Calculated properties

formula & symmetry & method & E$_{f}$ [eV atom⁻¹] & experiment \\
\hline
cubic Fe$_{64}$NiSi$_{63}$ & #221 & PBEsol & -0.61 & - \\
stannite-type Cu2HgSnTe4 & - & r²SCAN & -0.19 & - \\
orthorhombic In$_{4}$AsP$_{3}$ & #38 & r2SCAN+rVV10 & -0.35 & - \\
AgCu7In8S16 & I-4 & r2SCANh & -0.67 & - \\
monoclinic RhBi$_{2}$ & - & r2SCAN+rVV10 & -0.23 & - \\
tetragonal LiMg$_{6}$NiO$_{8}$ & #139 & r2SCAN+U & -2.66 & - \\
EuGe2-type CaSi$_{2}$ & #164 & r2SCAN+rVV10 & -0.43 & CaSi2 (6-layer polytype, R-3m): formation enthalpy -113.4 kJ/mol (powder, 298 K, Knudsen effusion mass spectrometry and microbalance) \\
hexagonal GdInO$_{3}$ & - & r²SCAN & -2.79 & - \\
monoclinic Mn$_{3}$(PO$_{4}$)$_{2}$ & #14 & r2SCAN+rVV10 & -2.35 & Mn3(PO4)2 (amorphous): formation enthalpy -737.5 kcal/mol (amorphous or colloidal precipitate) \\
monoclinic Cd$_{2}$Zn$_{2}$TeSe$_{3}$ & #5 & r2SCAN+rVV10 & -0.70 & - \\
CaZn7Ga16Ge8N32 & I-42m & r2SCANh & -0.52 & - \\
orthorhombic Ca$_{2}$Hg & #62 & r2SCAN+rVV10 & -0.45 & formation enthalpy -120 kJ/mol (298 K, Knudsen effusion mass spectrometry) \\